compound	space group	case	theory	remark	result	expt.
monoclinic FeCoNi2B4	Pm	neutral iron-on-nickel antisite (site 2 of 2), 32-atom cell	PBE	doubtful: the average over energy may be far from the value at the Fermi level itself, and can even change the other way	density of states within about 0.4 eV of the Fermi level 0.391 states/eV per atom	-
trigonal Zr3Ag4Ge2	P31m	-	PBE	-	density of states within about 0.4 eV of the Fermi level 0.484 states/eV per atom	-
tetragonal Ba2HfTaO6	P4/mmm	nitrogen on the oxygen site (next to 2 Ta), 16.7% N	LDA	-	density of states within about 0.4 eV of the Fermi level 0.000 states/eV per atom	-
LaNiBN	P4/nmm	-	PBE	-	density of states within about 0.4 eV of the Fermi level 0.428 states/eV per atom	-
Cu2Sb-type manganese aluminum germanide	-	-	PBEsol	-	density of states within about 0.4 eV of the Fermi level 0.584 states/eV per atom; spin polarisation near the Fermi level -34.82 %; largest spin moment on one atom 1.821 μB	ordered moment = 1.4 μB (powder, for Mn, neutron diffraction)
SnGe2	P-3m1	P substituting for Ge (next to 4 Ge), 1 in 16	PBE	-	density of states within about 0.4 eV of the Fermi level 0.144 states/eV per atom	-
CsAgF3 perovskite	-	-	AM05	-	density of states within about 0.4 eV of the Fermi level 0.241 states/eV per atom	-
Chevrel-phase lanthanum molybdenum sulfide	-	chlorine on the sulfur site (4-fold site), 1 in 16	PBE	doubtful	density of states within about 0.4 eV of the Fermi level 0.185 states/eV per atom	-
ThCr2Si2-type BaRu2As2	-	silicon on the arsenic site, 6.25% Si	r²SCAN	-	density of states within about 0.4 eV of the Fermi level 0.357 states/eV per atom	-
trigonal ordered Sn0.5Ge0.25Si0.25	P3m1	-	rev-vdW-DF2	-	density of states within about 0.4 eV of the Fermi level 0.148 states/eV per atom	-
cubic IrO2 (iridium oxide)	Pa-3	phosphorus on the oxygen site, 6.25% P	LDA	-	density of states within about 0.4 eV of the Fermi level 0.592 states/eV per atom	-
O3-NaTiO2	R-3m	-	PBE	-	density of states within about 0.4 eV of the Fermi level 0.494 states/eV per atom	-
Ti5CN4	C2/m	neutral Ti vacancy (next to 1 C and 5 N), 30-atom cell	PBEsol	-	density of states within about 0.4 eV of the Fermi level 0.294 states/eV per atom	-
Zr2InC MAX phase	-	neutral interstitial carbon, 32-atom cell	r²SCAN	-	density of states within about 0.4 eV of the Fermi level 0.374 states/eV per atom	-
trigonal GeSi5C5Sn	P3m1	gallium on the silicon site (site 1 of 5), 1 in 20	LDA	-	density of states within about 0.4 eV of the Fermi level 0.094 states/eV per atom	-
rhombohedral MoRe3S4Te4	R3m	-	SCAN	doubtful	density of states within about 0.4 eV of the Fermi level 0.247 states/eV per atom	-
trigonal Hf3SSe2Te3	P3m1	chlorine on the tellurium site (site 2 of 3), 8.33% Cl	rev-vdW-DF2	-	density of states within about 0.4 eV of the Fermi level 0.273 states/eV per atom	-
cubic Sr16GaHg15	Fm-3m	-	TPSS	-	density of states within about 0.4 eV of the Fermi level 0.672 states/eV per atom	-
orthorhombic Nb3Al5	Pmmm	indium on the aluminum site (site 1 of 4), 1 in 20	PBEsol	-	density of states within about 0.4 eV of the Fermi level 0.527 states/eV per atom	-
Au2SiPSb	Amm2	-	r²SCAN	-	density of states within about 0.4 eV of the Fermi level 0.359 states/eV per atom	-
monoclinic Cd3SeTe2	C2	neutral selenium-site vacancy, 24-atom cell	PBEsol	doubtful: the average over energy may be far from the value at the Fermi level itself, and can even change the other way	density of states within about 0.4 eV of the Fermi level 0.017 states/eV per atom	-
tetragonal ordered Hf0.5Zr0.5N	P4/mmm	-	PBE	-	density of states within about 0.4 eV of the Fermi level 0.322 states/eV per atom; energy of mixing from ZrN and HfN in the Fm-3m structure 0.504 meV/atom	-
trigonal ZrPt2Se6	P-3m1	arsenic on the selenium site (site 2 of 3), 1 in 24	rev-vdW-DF2	-	density of states within about 0.4 eV of the Fermi level 0.234 states/eV per atom	-
trigonal Bi3Sb3Se4S2	P3m1	neutral selenium-site vacancy (site 1 of 4), 36-atom cell	LDA	doubtful	density of states within about 0.4 eV of the Fermi level 0.219 states/eV per atom	-
hexagonal NbMo3S8	P-6m2	neutral sulfur-site vacancy (site 1 of 4), 36-atom cell	optB88-vdW	-	density of states within about 0.4 eV of the Fermi level 0.240 states/eV per atom	-
monoclinic MgHfRe2Fe2	Pm	-	r²SCAN	-	density of states within about 0.4 eV of the Fermi level 0.690 states/eV per atom; spin polarisation near the Fermi level 8.10 %; largest spin moment on one atom 2.225 μB	-
Sn2Ge5Si	R3m	neutral Ge-on-Sn antisite (next to 1 Ge and 3 Sn), 32-atom cell	PBEsol	-	density of states within about 0.4 eV of the Fermi level 0.127 states/eV per atom	-
α-SnO	P4/nmm	N substituting for O, 1 in 16	PBE+D3(BJ)	-	density of states within about 0.4 eV of the Fermi level 0.096 states/eV per atom	-
R8 Ge	R-3	Si substituting for Ge (site 1 of 2), 1 in 32	rSCAN	-	density of states within about 0.4 eV of the Fermi level 0.099 states/eV per atom	-
tetragonal TiTaAl6	P4/mmm	lead on the aluminum site (next to 8 Al and 4 Ta), 1 in 24	r²SCAN	-	density of states within about 0.4 eV of the Fermi level 0.280 states/eV per atom	-
hP12-tungsten diboride	-	neutral carbon in an interstitial position, 48-atom cell	PBE	-	density of states within about 0.4 eV of the Fermi level 0.279 states/eV per atom	-
RhTe2	Pa-3	I substituting for Te, 1 in 16	PBEsol	-	density of states within about 0.4 eV of the Fermi level 0.616 states/eV per atom	-